Task: estimate the PET-OMat-S (machine-learned potential) result for Cd5Li4 (I4/mmm).
Answer: frequency of the lowest Γ-point optical mode (negative values denote imaginary frequencies) 53.43 cm^-1

Task: estimate the EAM (force field) result for Ni₂PtAl₃ (P3m1) (+1% biaxial strain in the (10-10) plane, other dimensions held).
Answer: strain energy 2.126 meV/atom and average in-plane normal stress (+ tensile, − compressive) 2.353 GPa

Task: estimate the HLE17 result for MgLa₂MnO₆ (R3̄).
Answer: max. atomic spin moment ms 2.954 μ_B

Task: estimate the LDA result for TiTaIrRu₅ (Pmm2).
Answer: density of states N(E) averaged over approximately EF ± 0.2 eV 1.162 states/eV per atom

Task: estimate the rev-vdW-DF2 result for ZnSeO₄ (I4₁/a).
Answer: median photon energy of the optical transitions 8.292 eV

Task: estimate the r2SCAN+rVV10 result for PbSnS2 (Amm2) (+0.5% biaxial strain in the (001) plane).
Answer: direction-averaged hole mass mh (harmonic mean) 0.217 m0, strain energy 0.499 meV/atom and average in-plane normal stress (+ tensile, − compressive) 0.638 GPa

Q: What does mBEEF give for HfIr5Al4 (P4/mmm)?
A: The density of states N(E) averaged over approximately EF ± 0.2 eV is 0.194 states/eV per atom.

When ZnSiO3 (clinopyroxene P21/c) is measured, the bulk modulus is 68 GPa (high-pressure phase).
Q: What does rigid-ion Morse (force field) give for ZnSiO₃ (R3̄c)?
A: The bulk elastic modulus is 251 GPa.

Task: estimate the r2SCAN result for Au₇Ag₂In₂ (C2/m) (+0.5% uniaxial strain along [001]).
Answer: density of states N(E) averaged over approximately EF ± 0.4 eV 0.280 states/eV per atom

When ZnIn2S4 (R3m) is measured, the volume is 22.65 Å³/atom (diffraction).
Task: estimate the rev-vdW-DF2 result for rhombohedral ZnIn₂S₄ (R3m).
Answer: average volume per atom 23 Å^3/atom

Q: What does HSE06+D3(BJ) give for ordered Ta₀.₅Nb₀.₅S₂ (P3̄m1) (+2% biaxial strain in the (0001) plane, other dimensions held)?
A: The computed band gap is 0.0 eV.

Q: What does r2SCAN give for Cr₈Al (C2/m)?
A: The mass density is 7.088 g/cm3, the mean nearest-neighbour distance is 2.405 Å, the a-axis length is 9.019 Å, the unit cell dimension b is 8.566 Å, the c is 2.828 Å and the interaxial angle β in the conventional cell is 108.3 degrees.